DFT results

r²SCAN predicts that Zn₁₅Pt₂Ca₂ [R3̄m, rhombohedral] has a worst-axis resistivity scaling figure of merit ρ0 × λ of 23.4 ×10⁻¹⁶ Ω m².

r2SCAN+rVV10 predicts that NpY₂Cs₃S₆ [C2/m, monoclinic] has a largest sphere-integrated spin magnetic moment of 3.63 μB.

r2SCAN+rVV10 predicts that UK₇S₆ [R3, rhombohedral] has an effective mass of conduction electrons within the a–b plane of 6.5 m_0 and a me* along c of 15 m_0.

r2SCAN+rVV10 gives NaMgScBr6 [P-31c] a density-of-states mass of conduction electrons of 20 m_0, an effective conduction band density of states (300 K) of 2.2e+21 per cm³, an energy distance from the lowest conduction band to the next of 0.00 eV, a hole effective mass of 2.5 m_0, a valence-band density-of-states effective mass of 7.1 m_0 and an effective density of states in the valence band at 300 K of 4.7e+20 per cm³.

r²SCAN gives Y2CoIn [P4/mmm] a CIELAB lightness L* of 74, a redness (a*) of -1, a yellowness (b*) of -5 and a C* of 5.

r²SCAN predicts that MAX-phase GaTa₂C has a worst-axis resistivity scaling figure of merit ρ0 × λ of 34.1 ×10⁻¹⁶ Ω m².

r²SCAN predicts that Mg₂BiTlO₆ [R3, rhombohedral] has an EFG tensor eigenvalue Vzz for Tl of 24.0 ×10²¹ V/m², a (Vxx − Vyy)/Vzz at the Tl site of 0.00, an EFG tensor eigenvalue Vzz for Bi of 9.70 ×10²¹ V/m², a (Vxx − Vyy)/Vzz at the Bi site of 0.00, a magnitude of the Bi quadrupole coupling constant of 99.0 MHz and a highest-frequency Bi NQR line of 16.5 MHz.

r²SCAN gives GdBe2B4O8(BO3) [Pna21] an average volume per atom of 10 Å^3/atom. Experimentally, it has a volume of 9.86 Å³/atom (293 K, diffraction).